formula  symmetry  system  theory  remark  result  expt.
YGaN2  P-4m2  -  PBEsol  -  static dielectric constant 13.5  -
PrBiTe2Cl2  P4mm  +1% uniaxial strain along [110]  MACE-MPA-0+D3(BJ) (machine-learned potential)  -  volume 28.0 A^3/atom  -
CsZnCrF₆  Imma  -  r2SCAN  -  magnetic moment 0.33 Bohr magnetons per atom  -
c-BN  -  -  rev-vdW-DF2  -  K_0 371 GPa  bulk modulus = 377 GPa (c-BN)
Ni  Fm-3m  -1% biaxial strain in the (111) plane  PBE  -  density of states within about 0.2 eV of the Fermi energy 1.559 states/eV per atom; mean Fermi velocity ⟨v_F⟩ 2.968 10⁵ m/s; spin polarization P close to the Fermi level -78.59 %; highest spin moment of any atom 0.661 μB; ΔE vs. the undeformed cell 2.713 meV atom⁻¹; half-trace of the in-plane stress tensor (compression negative) -4.344 GPa  unstrained Ni (Fm-3m): ordered moment = 0.62 μB (for Ni, neutron scattering)
YSc₂InN₄  R3̄m  -3.6% uniaxial strain along [0001]  optB88-vdW  -  calculated minimum direct band gap 1.637 eV  -
mohite (Cu₂SnS₃)  -  +1.6% biaxial strain in the (100) plane, other dimensions held  MACE-MPA-0 (machine-learned potential)  -  ΔE vs. the undeformed cell 4.604 meV atom⁻¹; half-trace of the in-plane stress tensor (compression negative) 2.175 GPa  -
InGa₅P₃As₃  Pm  -1.5% uniaxial strain along [100]  PBEsol  -  cell parameter a 6.782 Å; lattice parameter b 3.995 Å; unit-cell edge length c 9.762 Å; ρ_calc 4.905 g cm⁻³; average nearest-neighbour interatomic distance 2.385 Å; shortest bond length from Ga to its first coordination sphere 2.317 Å  -
EuPd₂Ga  Pnma  -  PBE+U  -  highest spin moment of any atom 6.720 μB  -
RuCu₃Al₈  C2  -  PBE  -  volume 15.2 A^3/atom  -
TiAsCl  P3m1  +3% biaxial strain in the (0001) plane  PBE+D3(BJ)  -  lowest Γ-point phonon frequency excluding acoustic modes (imaginary reported as negative) 133.7 1/cm  -
Pb₃Hg₂ZnTe₆  P3m1  -  PBEsol  -  hole eff. mass (directional harmonic avg.) 0.209 m_0  -
HfTaNb₄N₆  P3m1  -  PET-OMat-S (machine-learned potential)  -  lowest Γ-point phonon frequency excluding acoustic modes (imaginary reported as negative) 75.01 1/cm  -
LuCrO3  Pnma  -  r2SCAN  not the ground state  highest spin moment of any atom 2.419 μB  ordered moment = 2.5 μB (orthorhombic perovskite, for Cr, neutron diffraction)
Al2AsSb  P-4m2  -1% uniaxial strain along [110]  GW (G0W0@PBE)  -  calculated VBM–CBM gap 1.19 eV  -
FeCo₂Ni  P4/mmm  -  PBE  -  formation energy from the elements -0.03 eV atom⁻¹  -
RbCSeF₃  P2₁/c  -  r2SCAN  -  θ_D from elastic constants 134.3 K  -
Co3AlF12  Im-3m  -  r2SCAN  -  highest spin moment of any atom 3.300 μB  -
B2 PbTe  -  -  MACE-MPA-0 (machine-learned potential)  -  volume 32.0 A^3/atom  PbTe (Fm-3m): volume = 29.18 Å³/atom (diffraction)
ordered Ge₀.₇₅Si₀.₂₅O₂  C2/m  -0.8% uniaxial strain along [001]  HSE06@PBE  -  calculated minimum direct band gap 4.316 eV  -
Hf₂ZrGeO₈  Cmmm  -  r2SCAN  -  volume 11.7 A^3/atom  -
ZnO  P4/nmm  -  LDA  -  volume 12.7 A^3/atom  ZnO (P63mc): volume = 11.90 Å³/atom (293 K, diffraction)
MnPdOSe  Pm  on the lattice of CrPdOSe  LDA  -  average nearest-neighbour interatomic distance 2.054 Å; average distance from the Mn site to its 3 nearest neighbors 1.928 Å  -
LiFePO₄  Fdd2  spins ferromagnetic  PBE  -  calculated VBM–CBM gap 0.20 eV  -
Cr2NiO3  P-3m1  -  r2SCAN  -  volume 9.7 A^3/atom  -
ordered CdTe₀.₅Se₀.₅  P4̄m2  -3% biaxial strain in the (001) plane  bond-order (force field)  -  ΔE vs. the undeformed cell 9.140 meV atom⁻¹; half-trace of the in-plane stress tensor (compression negative) -1.672 GPa  -
Cs₂TlGaBr₃F₃  R3m  on the lattice of Cs2TlGaCl3F3  HSE06@PBE  -  calculated minimum direct band gap 2.069 eV  -
MnNbO₄  Cmmm  -  PBE  not the ground state  highest spin moment of any atom 3.371 μB  -
PtNi3  Pmmm  -  PBE  -  formation energy from the elements -0.04 eV atom⁻¹  -
CoAg  P6̄m2  -  PBE  -  formation energy from the elements 0.44 eV atom⁻¹  -
PbTi₂SnO₆  P4/mmm  at 9 GPa  PBEsol  -  relative change in volume ΔV/V_0 -4.176 %  -
AgCuI₂  P3m1  -  GFN1-xTB (tight binding)  -  modulus of rigidity (Hill average) 12.45 GPa; VRH Young's modulus 34.30 GPa; elastic tensor component C11 62.58 GPa; elastic tensor component C12 37.80 GPa; elastic tensor component C13 35.64 GPa  -